LaCuOSe in P4/nmm by optB86b-vdW -> unit-cell parameter a 4.052 Å, unit-cell parameter c 8.696 Å; vs observed: a = 4.067, c = 8.797 Å (powder, X-ray diffraction)
FeI₂ in P3̄m1 by RPBE -> formation energy from the elements -0.12 eV per atom; vs observed: formation enthalpy -113 kJ/mol (298 K)
CrC6O6 in Pnma by revTPSS (remark: it relaxed far from the starting structure) -> formation energy from the elements -0.78 eV per atom
chalcopyrite ZnSnAs₂ by r2SCAN+D4 -> elastic modulus C33 97.4 GPa, elastic modulus C44 47.5 GPa, elastic modulus C66 47.5 GPa
AgAuTe4 in P2/c by r2SCAN+rVV10 (remark: without LO-TO splitting) -> highest Γ-point phonon frequency 172 1/cm; vs observed: highest zone-centre phonon 158 cm⁻¹ (300 K, polarized Raman)
NbBr₅ in P1̄, structure from r2SCAN with the rVV10 vdW correction by G0W0 from r2SCAN, plus r2SCAN's shift by spin-orbit coupling -> computed bandgap energy 2.86 eV; vs observed: NbBr5 (phase not stated): band gap 2.0 eV
rocksalt SrSe in Fm3̄m by RPBE (remark: of the electrons alone, at long wavelengths) -> refraction index 2.23, optical anisotropy Δn 0.000; vs observed: refractive index 2.22 (at 589 nm)
NaV2O5 in Pmmn by DFT (PBEsol) -> electronic contribution to the dielectric constant 7.97; vs observed: electronic permittivity 3.9 (single crystal, along c, 300 K, oscillator fit to infrared reflectivity)
MnP-type RhGe by revPBE+D3 -> unit-cell parameter a 5.685 Å, b-axis length 3.173 Å, unit-cell parameter c 6.494 Å; vs observed: a = 5.704, b = 3.215, c = 6.504 Å (orthorhombic MnP-type, Pnma setting, single crystal X-ray diffraction, on the paper's own axes)
corundum-type Mg₄Ta₂O₉ by vdW-DF3-opt2 -> formation energy from the elements -3.04 eV per atom
CoSb3 in Im-3 by vdW-DF-cx -> unit-cell parameter a 9.016 Å; vs observed: a = 9.039 Å
NiSO₄ in Cmcm by PBE+D3 (remark: D3 may have made this false) -> V/N 10.8 A^3/atom; vs observed: volume 10.68 Å³/atom (diffraction)
PbTaSe₂ in P6̄m2 by optB88-vdW -> longitudinal sound speed 3.18 km s⁻¹, S-wave velocity V_S 1.56 km s⁻¹, θ_D 160 K; vs observed: Debye temperature 144 K (single crystal, calorimetric, low-temperature heat capacity)
CeSi in Pnma by r2SCAN+D4 (remark: in its own antiferromagnetic order) -> magnetic moment per atom 0.00 μB/atom; vs observed: saturation moment per atom 0.875 μB (orthorhombic FeB-type, single crystal)
LuSi in Cmcm by DFT (PBE) -> formation energy from the elements -0.79 eV per atom
FeSO4 in Pnma by vdW-DF-cx -> site-resolved spin magnetic moment of Fe 3.30 μB; vs observed: FeSO4 (CrVO4 type, Cmcm): ordered moment 4.1 μB (for Fe)
fluorite-type SrF₂ by AM05 -> elastic modulus C33 121 GPa, elastic modulus C44 31.1 GPa, elastic modulus C66 31.1 GPa; vs observed: C44 31.28 GPa (fluorite, single crystal, 300 K, ultrasonic)
Ti₄Ni₂O in Fd3̄m by hybrid DFT (HSE06) -> site-resolved spin magnetic moment of Ti 0.52 μB, site-resolved spin magnetic moment of Ni 0.57 μB
AlB2-type CrB2 in P6/mmm by HSE06+D3 -> site-resolved spin magnetic moment of Cr 2.27 μB; vs observed: ordered moment 0.5 μB (hexagonal C32 (AlB2-type), single crystal, for Cr, neutron scattering)
Sr2CuO2Cl2 in I4/mmm by r2SCANh -> V/N 17.6 A^3/atom; vs observed: volume 17.63 Å³/atom (diffraction)
cubic KZnF₃ by r2SCAN+D4 -> static ε_r 8.2; vs observed: static permittivity 8.6 (single crystal, infrared reflectivity at room temperature)
α-V2O5 in Pmmn by MS2 -> formation energy from the elements -2.33 eV per atom; vs observed: formation enthalpy -1600 kJ/mol (298 K)
cristobalite-type BPO₄ in I4̄ by DFT (PBE) -> formation energy from the elements -2.28 eV per atom
α-Zr in P63/mmc by vdW-DF2 -> elastic modulus C33 153 GPa, elastic modulus C44 25.9 GPa, elastic modulus C66 37.4 GPa; vs observed: C33 164.8 GPa (single crystal, ultrasonic), C44 32 GPa (hcp, single crystal, 298 K), C66 35.5 GPa (α, single crystal)